Computed values

We ran HSEsol on FeSi-type AlPt and found that its theoretical bandgap energy is 0.0 eV. Experiment gives AlPt (P213) a band gap of 0 eV (a metal, no gap).
When In4ScY3 [P4/mmm, No. 123] is calculated with AM05 (remark: doubtful: it includes the strain energy of another functional's geometry), the E_form is -0.5 eV atom⁻¹.
We ran HSE on Al3CuIn2MgGe2 [Amm2, No. 38] and found that its theoretical bandgap energy is 0.0 eV.
We ran MS0 on the (100) facet of PdTa2 [Fmmm, No. 69] (12.7 Å slab) (remark: doubtful: it includes the strain energy of another functional's geometry) and found that its surface energy γ is 2.7 J m⁻².
We ran r²SCAN on RuCo2Al [Fm-3m] and found that its elastic stiffness c12 is 167.8 GPa, its elastic stiffness c44 is 148.2 GPa, its max. atomic spin moment m_s is 1.723 μ_B, its VRH Poisson's ratio is 0.288, its polycrystalline P-wave velocity is 6.446 km s⁻¹ and its polycrystalline transverse sound velocity is 3.518 km s⁻¹.
We ran GGA-PBEsol on the (001) surface of NiAuSn4 [P21/c] (6.6 Å film) and found that its vacuum work function is 4.3 eV.
When AlV5 [Cmmm, No. 65] is calculated with r²SCAN+D3(BJ), the cell volume per atom is 13 Å3/atom.
When Ni2Pt3Co [Cmmm, No. 65] is calculated with GGA-PBEsol, the lattice parameter a is 3.775 Å, the lattice parameter b is 11.36 Å, the cell length c is 7.213 Å, the crystal density is 16.36 g/cm3, the mean nearest-neighbour distance is 2.592 Å and the shortest interatomic distance d_min is 2.576 Å.
We ran HSE on the (010) surface of KTlCu2Cl4 [I222] (7.4 Å film) (remark: doubtful: the cells may differ in a second way, such as a distortion that only some of them made, so their differences needn't come from the stated change) and found that its theoretical bandgap energy is 4.0 eV.
When the point defect Vac_In (q = 0) (site 2 of 3) in GaIn2N3 [P-4m2, No. 115] (calculated in a cell of 48 atoms) is calculated with HSE, the theoretical largest spacing between adjacent energy levels near the Fermi level is 0.653 eV, the theoretical energy gap between occupied and unoccupied states is 0.653 eV, the total magnetization of the cell is 3 μ_B and the max. atomic spin moment m_s is 0.741 μ_B.
When RbCl2 [I4/mmm, No. 139] is calculated with GGA-PBEsol, the cell volume per atom is 34 Å3/atom.
We ran r²SCAN on the point defect Vac_Zr (q = 0) (site 2 of 2) in Zr4ScSe8 [R-3m, No. 166] (calculated in a cell of 26 atoms) and found that its density of states N(E) averaged over approximately E_F ± 0.4 eV is 0.357 states/eV per atom.